## Cs2RuO2Cl4 (space group I4/mmm), (100) surface, 14.5 Å film
HSE results
calculated smallest direct gap: 2.989 eV

## Mo₁₃W₂ (010) surface (space group P1̄), film 12.8 angstroms in thickness
MACE-MPA-0 (machine-learned potential) results
remark: doubtful: a label or description may not fit the structure that was computed
surface energy: 3.1 J/m2

## CsCl-type TcV (110) surface, film 6.3 angstroms in thickness
HSE results
remark: doubtful: it includes the strain energy of another functional's geometry
surface energy: 3.5 J/m2

## Pb₄Mg₃Se₇ (110) surface (space group C2/m), film 8.0 angstroms in thickness
HSE results
ionization energy: 5.4 eV

## Al₆InP₄As₃ (space group R3m), point defect V(As)⁰ (site 3 of 3), 42 atoms per supercell
HSE results
remark: doubtful
net spin moment of the cell: 0.500 μB
largest spin moment on one atom: 0.035 μB

## Zn₂AgBa (space group R3̄m), point defect Nᵢ⁰, 32-atom cell, μi = μi(pure element)
WC results
remark: doubtful: it includes the strain energy of another functional's geometry
formation energy: -0.7 eV

## In₃Se₂ (100) surface (space group Fdd2), film 6.1 angstroms in thickness
HSE results
calculated band gap: 0.0 eV

## Nb₃Ta₂CN₄ (space group P6̄m2), vanadium on the Nb site (site 2 of 2), 1/12 substitution
mBEEF results
density of states within about 0.4 eV of the Fermi level: 0.303 states/eV per atom

## MgTe (space group Imm2), under +0.5% of biaxial strain in the (110) plane
GGA-PBEsol results
lattice constant a: 4.532 Å
lattice constant b: 4.577 Å
lattice constant c: 6.473 Å

## AlAgO₂ (space group P6₃/mmc)
LDA results
calculated widest gap near the Fermi level: 1.512 eV
calculated gap between filled and empty levels: 1.512 eV
measured: AlAgO2 (Pna21): band gap 2.83 eV

## ThBa₂S₆ (100) surface (space group P4₂/nmc), film 8.2 angstroms in thickness
r²SCAN results
surface energy: 0.5 J/m2

## BaCoTaO5 (space group C2/c), (010) surface, 9.5 Å film
HSE03 results
largest spin moment on one atom: 3.189 μB

## rock-salt PuSb
OFR2 results
net magnetic moment: 2.5 μB/atom
measured: net moment 0.335 μB/atom (by magnetisation measurements)

## TiPt3Si6 (space group P3m1), neutral Pt vacancy (site 1 of 3), 30-atom cell
MS1 results
density of states within about 0.4 eV of the Fermi level: 0.369 states/eV per atom

## Sc2PdAg (space group P4/mmm), (110) surface, 7.0 Å film
LDA results
work function: 3.7 eV

## ZnSrO₂ (100) surface (space group Pnma), film 11.6 angstroms in thickness
LDA results
remark: doubtful: it includes the strain energy of another functional's geometry
surface energy: 1.5 J/m2

## Ag₄Pd₅Mg (110) surface (space group P4/mmm), film 4.5 angstroms in thickness
vdW-DF-C09 results
remark: doubtful: it includes the strain energy of another functional's geometry
surface energy: 1.6 J/m2

## Cr2Ag2SbS6 (space group C2/m)
r²SCAN results
mean distance from Ag to its 2 nearest neighbours: 2.352 Å

## Sn₂SrTe₃ (space group Pmc2₁)
BEEF-vdW results
calculated band gap: 0.6 eV

## NbCs₃O₈ (space group I4̄2m), point defect Fᵢ⁰, 24 atoms per supercell
r²SCAN results
net spin moment of the cell: 1 μB
largest spin moment on one atom: 0.281 μB

## ZrYGe (space group I4/mmm), point defect As(Ge), 1/10 substitution
r²SCAN results
substitution energy: -1.1 eV

## HgTi (space group P4/mmm)
r²SCAN results
remark: doubtful
net magnetic moment: 0.6 μB/atom

## SnAu₂Sr₃ (101) surface (space group P4/mmm), film 10.8 angstroms in thickness
HSE results
calculated band gap: 0.0 eV

## SbBO₃, point defect Zn(Sb) in a sheet, 1/6 substitution
GGA-PBEsol results
remark: doubtful
work function: 5.9 eV

## Cu₃AsTe₄ (space group Pmn2₁), point defect Pb(As), 1/4 substitution
GGA-PBEsol results
density of states within about 0.4 eV of the Fermi level: 0.448 states/eV per atom

## RhTi₂ (space group I4/mmm), point defect Nb(Ti), 10% Nb-doped
r²SCAN+rVV10 results
density of states within about 0.4 eV of the Fermi level: 0.553 states/eV per atom

## Ga₄NiPd₂Ca (space group R3̄m)
N12 results
calculated band gap: 0.0 eV

## Ga2Al2AsSb3 (space group Pm), Te substituting for As (next to 1 Al and 3 Ga), 1 in 4
r²SCAN+D3(BJ)-ATM results
remark: doubtful
substitution energy: 0.8 eV

## Ti5Ru4Al (space group P4/mmm), neutral Ti-on-Al antisite, 40-atom cell
SG4 results
density of states within about 0.4 eV of the Fermi level: 0.475 states/eV per atom

## GaRu₃Ti₂ (101̄0) surface (space group P3̄m1), film 7.4 angstroms in thickness
GGA-PBEsol results
surface energy: 2.8 J/m2

## A15 PdTi₃, point defect Cu(Pd), 1/8 substitution
r²SCAN results
density of states within about 0.4 eV of the Fermi level: 1.226 states/eV per atom

## InGaSe3 (space group C2/m), sheet, 1 layer
HSE03 results
calculated smallest direct gap: 2.072 eV